bcc tin / DFT-r2SCAN / lattice constant a: 3.777 Å / density: 7.319 g/cm³ / mean distance to the nearest neighbour: 3.271 Å; vs expt.: Sn (white, I41/amd): density 7.265 g/cm³
Cu2AsCl (P3m1), at 4.5 GPa / DFT-r2SCAN / lattice constant a: 3.297 Å / lattice constant c: 6.866 Å / density: 6.101 g/cm³ / mean distance to the nearest neighbour: 2.330 Å / shortest distance from Cl to its first shell of neighbours: 2.217 Å / longest distance from Cl to its first shell of neighbours: 2.463 Å
SnZnCu2Se2Te2 (C2, #5), under uniaxial strain of +2.25% in the [001] direction / DFT-r2SCAN / lattice constant a: 13.17 Å / lattice constant b: 5.864 Å / lattice constant c: 6.034 Å / density: 5.795 g/cm³ / mean distance to the nearest neighbour: 2.493 Å / shortest distance from Se to its first shell of neighbours: 2.422 Å
ZrMn6GaGe5 (P-6m2) / DFT-PBEsol / lattice constant a: 5.033 Å / lattice constant c: 8.068 Å / density: 8.011 g/cm³ / mean distance to the nearest neighbour: 2.511 Å
Pt2ZrS2Se4 (Cm, #8) / HSE06+D3 / lattice constant a: 18.30 Å / lattice constant b: 3.667 Å / lattice constant c: 5.894 Å / density: 7.235 g/cm³ / mean distance to the nearest neighbour: 2.469 Å / β of the conventional cell: 90.91 °
Pd7Al3 (C2/m), -2.4% biaxial strain in the (010) plane / DFT-r2SCAN / lattice constant a: 13.27 Å / lattice constant b: 4.167 Å / lattice constant c: 5.285 Å / density: 9.710 g/cm³ / mean distance to the nearest neighbour: 2.515 Å / shortest distance from Al to its first shell of neighbours: 2.490 Å
CoPt2W (Cmcm, #63), under an applied pressure of 6 GPa / DFT-PBEsol / lattice constant a: 5.304 Å / lattice constant b: 9.405 Å / lattice constant c: 4.359 Å / density: 19.33 g/cm³ / mean distance to the nearest neighbour: 2.616 Å / shortest distance from W to its first shell of neighbours: 2.616 Å
Al6N2P3As (P3m1, #156), under an applied pressure of 2 GPa / DFT-r2SCAN / lattice constant a: 3.612 Å / lattice constant c: 17.90 Å / density: 2.938 g/cm³ / mean distance to the nearest neighbour: 2.122 Å / shortest distance from P to its first shell of neighbours: 2.270 Å / longest distance from P to its first shell of neighbours: 2.350 Å
Bi3Sn4In4Sb (P-43m, #215) / DFT-r2SCAN / lattice constant a: 7.368 Å / density: 6.985 g/cm³ / mean distance to the nearest neighbour: 3.168 Å
C5H8F4N2O (C2/c), +1.5% biaxial strain in the (001) plane / r²SCAN+D3(BJ) / lattice constant a: 10.28 Å / lattice constant b: 10.68 Å / lattice constant c: 6.700 Å / density: 1.771 g/cm³ / mean distance to the nearest neighbour: 1.228 Å / shortest distance from N to its first shell of neighbours: 1.409 Å; vs expt.: C5H8F4N2O (C2/c): a = 10.33, b = 10.607, c = 6.864 Å (93 K, on the paper's own axes)
Ni3Pd3Fe2 (Pmmm, #47), -2% isotropic strain within the (001) plane / DFT-PBEsol / lattice constant a: 3.562 Å / lattice constant b: 3.633 Å / lattice constant c: 7.514 Å / density: 10.37 g/cm³ / mean distance to the nearest neighbour: 2.539 Å / shortest distance from Fe to its first shell of neighbours: 2.531 Å
Ru3Ti5 (P4/mmm, #123) / DFT-r2SCAN / lattice constant a: 3.071 Å / lattice constant c: 12.67 Å / density: 7.536 g/cm³ / mean distance to the nearest neighbour: 2.643 Å / shortest distance from Ru to its first shell of neighbours: 2.637 Å / longest distance from Ru to its first shell of neighbours: 2.662 Å
SnLa2SrO6 (R3, #146), R3 site ordering, fraction of unlike pairs = 71% / DFT-HSE06 (remark: doubtful: a label or description may not fit the structure that was computed) / lattice constant a: 5.987 Å / lattice constant c: 15.25 Å / density: 6.107 g/cm³ / mean distance to the nearest neighbour: 2.180 Å
CoRhScSi2 (I-4m2, #119) / DFT-r2SCAN / lattice constant a: 3.861 Å / lattice constant c: 9.707 Å / density: 6.034 g/cm³ / mean distance to the nearest neighbour: 2.435 Å
Sn2InCuO6 (R3, #146), under uniaxial strain of -4.5% in the [0001] direction / DFT-r2SCAN / lattice constant a: 5.458 Å / lattice constant c: 14.07 Å / density: 7.022 g/cm³ / mean distance to the nearest neighbour: 2.048 Å / shortest distance from Sn to its first shell of neighbours: 2.033 Å / longest distance from Sn to its first shell of neighbours: 2.135 Å
barium selenide (BaSe) (P6_3/mmc, #194) / DFT-PBEsol / lattice constant a: 4.491 Å / lattice constant c: 7.936 Å / density: 5.183 g/cm³ / mean distance to the nearest neighbour: 3.265 Å; vs expt.: BaSe (cubic, Fm-3m): density 5.02 g/cm³ (298 K)
Ti2Hf3Pb5O15 (R3m, #160) / DFT-HSE06 / lattice constant a: 5.722 Å / lattice constant c: 35.60 Å / density: 9.412 g/cm³ / mean distance to the nearest neighbour: 2.059 Å / shortest distance from Pb to its first shell of neighbours: 2.412 Å / longest distance from Pb to its first shell of neighbours: 2.549 Å
beta-ZnCePO / DFT-PBEsol / lattice constant a: 3.931 Å / lattice constant c: 30.45 Å / density: 6.174 g/cm³ / mean distance to the nearest neighbour: 2.353 Å / shortest distance from P to its first shell of neighbours: 2.382 Å / longest distance from P to its first shell of neighbours: 2.511 Å; vs expt.: a = 4.012, c = 31.21 Å
CoTaScSi2 (C2/m, #12), under an applied pressure of 8 GPa / DFT-r2SCAN / lattice constant a: 9.376 Å / lattice constant b: 3.820 Å / lattice constant c: 8.974 Å / density: 8.029 g/cm³ / mean distance to the nearest neighbour: 2.371 Å / shortest distance from Co to its first shell of neighbours: 2.191 Å
3R-tantalum(IV) sulfide, -1% isotropic strain within the (0001) plane / r²SCAN+D3(BJ) / lattice constant a: 3.288 Å / lattice constant c: 18.35 Å / density: 7.107 g/cm³ / mean distance to the nearest neighbour: 2.458 Å / shortest distance from S to its first shell of neighbours: 2.457 Å / longest distance from S to its first shell of neighbours: 2.460 Å; vs expt.: unstrained TaS2 (3-layer polytype, R3m): a = 3.32, c = 17.94 Å (powder X-ray diffraction); unstrained TaS2 (phase not stated): density 6.9 g/cm³
indium(III) oxide (In2O3) (Cmc2_1, #36), -3% isotropic strain within the (001) plane / DFT-HSE06 / lattice constant a: 10.84 Å / lattice constant b: 6.058 Å / lattice constant c: 5.707 Å / density: 4.923 g/cm³ / mean distance to the nearest neighbour: 1.995 Å / shortest distance from O to its first shell of neighbours: 1.966 Å; vs expt.: unstrained In2O3 (cubic, Ia-3): density 7.18 g/cm³ (298 K)
ZrNaPO5 (C2/c, #15), +2.4% isotropic strain within the (001) plane / DFT-r2SCAN / lattice constant a: 7.102 Å / lattice constant b: 8.949 Å / lattice constant c: 7.436 Å / density: 3.546 g/cm³ / mean distance to the nearest neighbour: 1.743 Å / shortest distance from P to its first shell of neighbours: 1.543 Å
alpha-tetrathiafulvalene (C6H4S4) (P21/c), at 1.5 GPa / r²SCAN+D3(BJ) / lattice constant a: 7.108 Å / lattice constant b: 3.739 Å / lattice constant c: 13.31 Å / density: 1.954 g/cm³ / mean distance to the nearest neighbour: 1.305 Å / shortest distance from C to its first shell of neighbours: 1.079 Å; vs expt.: C6H4S4 (P21/c): a = 7.352, b = 4.018, c = 13.901 Å (single crystal, 290 K, single-crystal X-ray diffraction, on the paper's own axes)
C6H6Se4 (P2_1, #4), under an applied pressure of 2 GPa / HSE06+D3 / lattice constant a: 6.199 Å / lattice constant b: 9.229 Å / lattice constant c: 7.165 Å / density: 3.242 g/cm³ / mean distance to the nearest neighbour: 1.333 Å / shortest distance from H to its first shell of neighbours: 1.083 Å